Simulation summary

HfTiS$_6$, isolated sheet, biaxially strained in plane by +2%
functional: HSE06
theoretical lowest direct bandgap: 1.577 eV

orthorhombic Hf$_3$ZrSe$_8$ (space group No. 65)
functional: r2SCAN+rVV10
remark: doubtful
D(E) averaged from about 0.4 eV below to about 0.4 eV above E$_F$: 0.272 states/eV per atom

rhombohedral Sc$_2$GaAlO$_6$ (space group No. 146)
functional: r2SCAN
remark: doubtful: it includes the strain energy of another functional's geometry
heat of formation: -3.19 eV/atom

trigonal Cu$_2$ZrP$_2$ (space group No. 164), uniaxial strain ∥ [0001]: -2.4%
functional: PBEsol
D(E) averaged from about 0.2 eV below to about 0.2 eV above E$_F$: 0.133 states/eV per atom
E$_{strained}$ − E$_{unstrained}$: 5.580 meV per atom

monoclinic SnSi$_2$CO$_8$ (space group No. 5)
functional: PBEsol
remark: doubtful
harmonic average of the effective mass of holes over crystal directions: 3.285 m₀

HfTaC2 (space group P-4m2), +2% biaxial strain in the (100) plane
functional: PBEsol
D(E) averaged from about 0.2 eV below to about 0.2 eV above E$_F$: 0.338 states/eV per atom
average v$_F$: 5.853 10⁵ m/s
E$_{strained}$ − E$_{unstrained}$: 11.82 meV per atom
⟨σ$_∥$⟩ (tension positive): 6.560 GPa

B2 AuCd
functional: PET-MAD-S 1.6 (machine-learned potential)
volume per atom: 18.8 Å^3/atom
measured: volume = 18.30 Å³/atom (diffraction)

orthorhombic SnSiO$_4$ (space group No. 65), (100) in-plane biaxial strain of +1.6%
functional: PBE
lowest optical phonon frequency at Γ (imaginary shown as negative): 147.9 1/cm
mean electronic dielectric constant ε$_∞$: 4.291

trigonal CdAs$_2$O$_6$ (space group No. 162)
functional: RPBE
theoretical band-gap energy: 1.45 eV

hexagonal LuPdIn (space group No. 189), (0001) in-plane biaxial strain of +1%
functional: r2SCAN
strain along the (0001) plane normal: -1.149 %

CoNi7Ge4Si4 (space group Pm), -1% biaxial strain in the (010) plane
functional: LDA
D(E) averaged from about 0.4 eV below to about 0.4 eV above E$_F$: 0.311 states/eV per atom

monoclinic FePtNi$_2$ (space group No. 10)
functional: PBE
theoretical band-gap energy: 0.00 eV

rhombohedral Li$_2$SbNbO$_6$ (space group No. 148), uniaxial strain ∥ [11-20]: +2%
functional: PBE
remark: doubtful
electron band mass: 0.68 m₀

hexagonal HfZrMn$_4$ (space group No. 186), non-spin-polarized
functional: r2SCAN+rVV10
theoretical band-gap energy: 0.00 eV

ScFeCl$_6$, isolated sheet
functional: HSE06
maximum local spin moment: 4.078 μ_B

trigonal HfZrS$_2$Se$_2$ (space group No. 156), (0001) in-plane biaxial strain of +1.2%
functional: LDA
volume per atom: 22.6 Å^3/atom

monoclinic TiSi$_2$O$_6$ (space group No. 5), (001) in-plane biaxial strain of +0.75%
functional: LDA
theoretical band-gap energy: 4.43 eV

GaAlB2N4 (space group P3m1), +0.75% biaxial strain in the (0001) plane
functional: MACE-MPA-0 (machine-learned potential)
E$_{strained}$ − E$_{unstrained}$: 1.564 meV per atom
⟨σ$_∥$⟩ (tension positive): 3.949 GPa

monoclinic V$_6$Ni$_{11}$B$_4$C (space group No. 12)
functional: PBE
cell parameter a: 10.63 angstrom
cell parameter along the b axis: 7.521 angstrom
unit cell dimension c: 6.515 angstrom
cell angle beta (conventional cell): 119.7 deg

Ba2FeNbO6 (space group P4/mmm), spins alternating (110) planes
functional: PBE
density: 6.292 g cm⁻³
mean distance to the closest neighbouring atom: 2.160 angstrom

trigonal Co$_2$Au$_3$In$_3$ (space group No. 156), uniaxial strain ∥ [0001]: -1.5%
functional: rVV10
remark: doubtful
E$_{strained}$ − E$_{unstrained}$: 0.333 meV per atom

trigonal AuSbS$_2$ (space group No. 156)
functional: PET-MAD-S 1.6 (machine-learned potential)
heat of formation: 0.07 eV/atom

MoSeTe (space group P63mc), at 8 GPa
functional: rev-vdW-DF2
volume strain ε$_V$: -11.16 %

monoclinic YScSi$_2$O$_7$ (space group No. 5), (001)-plane biaxial strain: +1.5%, cell clamped out of plane
functional: PBE
remark: doubtful
harmonic average of the effective mass of holes over crystal directions: 2.422 m₀

rhombohedral Zn$_3$HgTe$_4$ (space group No. 160)
functional: MACE-MPA-0 (machine-learned potential)
volume per atom: 31.5 Å^3/atom

trigonal CdMg$_5$S$_3$Te$_3$ (space group No. 156)
functional: LDA
harmonic average of the effective mass of holes over crystal directions: 0.330 m₀

As2S3 (space group P-1), -2.25% uniaxial strain along [100]
functional: GLLB-SC
theoretical band-gap energy: 2.81 eV
measured: unstrained As2S3 (amorphous): optical gap = 2.27 eV

hexagonal InTe (space group No. 187)
functional: LDA
volume per atom: 34.0 Å^3/atom
measured: InTe (Fm-3m): volume = 29.22 Å³/atom (diffraction)

tetragonal Cs$_2$SnBrClI$_4$ (space group No. 107), (001) in-plane biaxial strain of -1.5%
functional: PBEsol
E$_{strained}$ − E$_{unstrained}$: 1.220 meV per atom
⟨σ$_∥$⟩ (tension positive): -0.323 GPa

tetragonal RbNaO (space group No. 129)
functional: WC
volume per atom: 22.2 Å^3/atom

orthorhombic YNbCoAu (space group No. 38), uniaxial strain ∥ [001]: -0.75%
functional: PBEsol
volume per atom: 18.1 Å^3/atom

tetragonal Hf$_3$NbO$_8$ (space group No. 115)
functional: CHGNet 0.3.0 (machine-learned potential)
volume per atom: 11.3 Å^3/atom